Computed values

Calculations on ordered Mg<sub>0.25</sub>Cd<sub>0.75</sub>Te [P3m1, No. 156] (+2% uniaxial strain along [1-100], other dimensions held) with PBEsol yield an energy relative to the unstrained structure of 2.439 meV/atom and a uniaxial normal stress (compression negative) of 1.140 GPa.
With MACE-MPA-0 (machine-learned potential), we obtain for PbHg<sub>5</sub>S<sub>2</sub>Te<sub>4</sub> [P3m1, No. 156] (on the lattice of CdHg5S2Te4) (remark: without LO-TO splitting) a highest-frequency Γ mode without LO–TO splitting of 241 cm^-1.
Measurements on InFeO3 (P63/mmc) at ambient pressure find a volume of 11.67 Å³/atom (296 K, diffraction). Calculations on hexagonal InFeO<sub>3</sub> (at 3 GPa) with r2SCAN (remark: not the ground state) yield a mean atomic volume of 11.7 Å^3/atom.
Calculations on ordered Mg<sub>0.4</sub>Zn<sub>0.6</sub>S [I4/mmm, No. 139] with MACE-MPA-0 (machine-learned potential) yield an E<sub>form</sub> of -0.87 eV/atom.
Calculations on Cu<sub>5</sub>InP [P4/mmm, No. 123] with PET-OMat-S (machine-learned potential) yield an elastic stiffness coefficient c<sub>44</sub> of 34.57 GPa, a ν<sub>H</sub> of 0.351, a polycrystalline longitudinal elastic wave velocity v<sub>l</sub> of 4.510 km s⁻¹, a speed of sound (shear waves, polycrystal) of 2.162 km s⁻¹ and a θ<sub>D</sub> from elastic constants of 299.9 K.
Calculations on VW<sub>3</sub> [Immm, No. 71] with HSE06 (remark: doubtful: it includes the strain energy of another functional's geometry) yield an E<sub>form</sub> of -0.10 eV/atom.
Calculations on Na3Ag3Sb2 [R-3m] with PET-OMat-S (machine-learned potential) yield a mean atomic volume of 26.4 Å^3/atom.
With PBEsol, we obtain for MoTaNbC<sub>3</sub> [P4mm, No. 99] (remark: without LO-TO splitting) a highest-frequency Γ mode without LO–TO splitting of 650 cm^-1.
With r2SCAN, we obtain for AgPbP [R3m, No. 160] a lowest zone-center optical phonon frequency (negative if imaginary) of 45.39 cm^-1.
Calculations on HfTi<sub>4</sub>S<sub>4</sub>Se<sub>6</sub> [P3m1, No. 156] (-1.2% uniaxial strain along [1-100]) with rVV10 yield a mean atomic volume of 21.8 Å^3/atom.
Calculations on CaAl<sub>2</sub>Te<sub>4</sub> [Cccm, No. 66] with PBEsol yield a speed of sound (shear waves, polycrystal) of 1.886 km s⁻¹ and a θ<sub>D</sub> from elastic constants of 200.0 K.
Calculations on K<sub>3</sub>NaN<sub>4</sub>Br<sub>2</sub> [Cm, No. 8] (on the lattice of K3NaN4Cl2) with HSEsol yield a calculated electronic band gap of 0.00 eV.
With r2SCAN, we obtain for Cr<sub>3</sub>N [P6<sub>3</sub>22, No. 182] (-4.5% biaxial strain in the (0001) plane, other dimensions held) (remark: without LO-TO splitting) a highest-frequency Γ mode without LO–TO splitting of 793 cm^-1.
Calculations on ReInAl<sub>2</sub> [I4/mmm, No. 139] (on the lattice of MnInAl2) with LDA yield a calculated electronic band gap of 0.00 eV.
With HSE06, we obtain for ordered Sc<sub>0.875</sub>Al<sub>0.125</sub>N [P4/mmm, No. 123] a mean atomic volume of 11.0 Å^3/atom.
Calculations on Ti<sub>2</sub>ZrVGe<sub>2</sub> [P-4m2, No. 115] with r2SCAN yield a lattice parameter a of 3.723 angstrom, a lattice constant c of 7.264 angstrom, a crystal density of 6.318 g/cm3 and a mean nearest-neighbour distance of 2.623 angstrom.
With r2SCAN, we obtain for Rb<sub>2</sub>InScS<sub>4</sub> [P-3m1, No. 164] a calculated electronic band gap of 2.36 eV.
As measured, Na (P63/mmc) has a = 3.767, c = 6.154 Å (α, hP2, below 36 K) and a density of 1.009 g/cm³ (hcp, 5 K, X-ray). Calculations on Na [P63/mmc] with PBEsol yield a lattice parameter a of 3.705 angstrom, a lattice constant c of 6.103 angstrom, a crystal density of 1.052 g/cm3, a mean nearest-neighbour distance of 3.705 angstrom and an average bond length from Na to its 12 closest atoms of 3.716 angstrom.
With HSEsol, we obtain for Cu<sub>2</sub>ZnSnS<sub>3</sub>Se [P1, No. 1] a mean atomic volume of 20.2 Å^3/atom.
With DSH, we obtain for Ca3SeC3 [Cmmm] (+0.5% uniaxial strain along [010]) a calculated electronic band gap of 1.50 eV.
Calculations on ordered Mo<sub>0.5</sub>W<sub>0.5</sub>Ge<sub>2</sub> [Cmmm, No. 65] with rev-vdW-DF2 yield an E<sub>form</sub> of 0.07 eV/atom.
Calculations on MoZr<sub>2</sub>N [Immm, No. 71] with HSE06 yield an E<sub>form</sub> of -0.68 eV/atom.
Calculations on Pt<sub>3</sub>CuAl<sub>2</sub> [P3m1, No. 156] (+3.6% biaxial strain in the (0001) plane, other dimensions held) with rMS-RPBEl yield a calculated electronic band gap of 0.00 eV.
With HSE06, we obtain for Li<sub>2</sub>MgGa [Fm-3m, No. 225] a calculated electronic band gap of 0.00 eV.
Calculations on B<sub>3</sub>N<sub>2</sub>As [P3m1, No. 156] with r2SCAN yield a lattice parameter a of 2.848 angstrom, a lattice constant c of 7.091 angstrom, a crystal density of 4.512 g/cm3, a mean nearest-neighbour distance of 1.634 angstrom, a minimum first-shell distance around As of 1.891 angstrom and a distance from As to its farthest first-shell neighbor of 2.065 angstrom.
Calculations on Ga<sub>2</sub>CO [P-4m2, No. 115] with PBEsol yield a bulk modulus K of 150 GPa.
Calculations on Mg<sub>2</sub>NiAu<sub>4</sub> [I4/mmm, No. 139] with PET-OMat-S (machine-learned potential) (remark: without LO-TO splitting) yield a highest-frequency Γ mode without LO–TO splitting of 278 cm^-1.
With HSE06, we obtain for TaMo<sub>5</sub> [P2/m, No. 10] (+1% uniaxial strain along [100]) a mean atomic volume of 15.8 Å^3/atom.
With HSE06, we obtain for K<sub>2</sub>TiRuO<sub>6</sub> [Amm2, No. 38] a calculated electronic band gap of 0.00 eV.
With PBEsol, we obtain for CaPdAl<sub>6</sub> [P4/mmm, No. 123] a DOS within ~0.2 eV of E<sub>F</sub> of 0.297 states/eV per atom, a Hill shear modulus of 37.81 GPa, an isotropic Young's modulus in the Voigt–Reuss–Hill (VRH) scheme of 97.96 GPa, an elastic stiffness coefficient c<sub>11</sub> of 129.7 GPa, an elastic stiffness coefficient c<sub>12</sub> of 37.96 GPa and an elastic stiffness coefficient c<sub>13</sub> of 65.51 GPa.
Calculations on In<sub>2</sub>GaAlAs<sub>4</sub> [Pm, No. 6] with HSE06 yield a mean atomic volume of 25.6 Å^3/atom.
With GFN1-xTB (tight binding), we obtain for Ga<sub>3</sub>Al<sub>2</sub>P<sub>3</sub>As<sub>2</sub> [Imm2, No. 44] a lowest zone-center optical phonon frequency (negative if imaginary) of 55.79 cm^-1.